When the (100) surface of Mg4Zr5 (I4/mmm) (18.8 Å film) is calculated with r2SCAN, the average nearest-neighbor distance is 3.055 Å, the film thickness t from the outermost nuclear positions is 17.23 Å and the shortest interatomic contact is 2.847 Å. When Zr6Al2P (P-62m) is calculated with HISS, the volume per atom is 20.3 Å^3/atom. When a carbon-on-oxygen substitution in gamma-Mg2GeO4 (1 in every 32 substituted) is calculated with r2SCAN, the net spin magnetization integrated over the cell is 2 μB. We ran r2SCAN+rVV10 on Ti2CrPt9 (P4/mmm) and found that its density of states within about 0.4 eV of the Fermi energy is 0.637 states/eV per atom, its spin polarisation of the electronic states near the Fermi level is 36.48 % and its largest local spin magnetic moment μ_spin is 3.481 μB. When the MoW2Ta (110) surface (P4mm) (film 6.7 angstroms in thickness) is calculated with PBEsol, the work function φ is 4.84 eV. When a mercury-on-indium substitution in InNi2Lu2 (P4/mbm) (1 in every 6 substituted) is calculated with HISS, the density of states within about 0.4 eV of the Fermi energy is 0.395 states/eV per atom. Experiment gives CoS (P63/mmc) a = 3.37, c = 5.18 Å (NiAs type, composition may deviate from nominal) and a density of 5.95 g/cm³. When NiAs-type CoS (P63/mmc) is calculated with r2SCAN, the lattice parameter a is 3.299 Å, the lattice constant c is 5.231 Å, the crystal density is 6.131 g/cm^3, the average nearest-neighbor distance is 2.310 Å and the shortest interatomic contact is 2.310 Å. When InPd3 (I4/mmm) is measured, the formation enthalpy is -212.6 kJ/mol (powder, 320 K, liquid-tin solution calorimetry). When InPd3 (Pmmn) is calculated with HSE06 (remark: doubtful: it includes the strain energy of another functional's geometry), the formation energy from the elements is -0.63 eV/atom.